HSE06 hybrid DFT run on PtTl2Br5F (I4mm) finished: calculated energy gap = 2.3 eV
v2-sregTM run on FeO2 (P4_2/mnm) (remark: not the ground state; doubtful) finished: calculated energy gap = 0.0 eV
MS-B86bl run on Li4AgNBr2 (R-3m), on the lattice of NaLi4NBr2 finished: calculated energy gap = 0.8 eV
GW (G0W0@PBE) run on NaNCO (R3m), at 10 GPa finished: calculated energy gap = 7.9 eV
SCAN run on V2WTiGe2 (P4mm) finished: calculated energy gap = 0.0 eV
HISS run on Pt5PdGe3 (Amm2) finished: calculated energy gap = 0.0 eV
HSE06 hybrid DFT run on TaHf3N4 (Pmm2) finished: calculated energy gap = 0.0 eV
GW (G0W0@HSE06) run on wolframite-type TaGaO4, +1.2% biaxial strain in the (001) plane finished: calculated energy gap = 5.8 eV; vs observed: unstrained TaGaO4 (P2/c): band gap = 4.61 eV (powder, diffuse reflectance)
HSE06 hybrid DFT run on ZnBeTe2 (Pmn2_1), -1.2% uniaxial strain along [001] finished: calculated energy gap = 2.6 eV
HSE06 hybrid DFT run on CuAgRb2Te2 (P-6m2) finished: calculated energy gap = 1.3 eV
HSE06 hybrid DFT run on CsKSeF6 (P312) finished: calculated energy gap = 5.8 eV
HSE06 hybrid DFT run on Hf3CB2 (I4/mmm) finished: calculated energy gap = 0.0 eV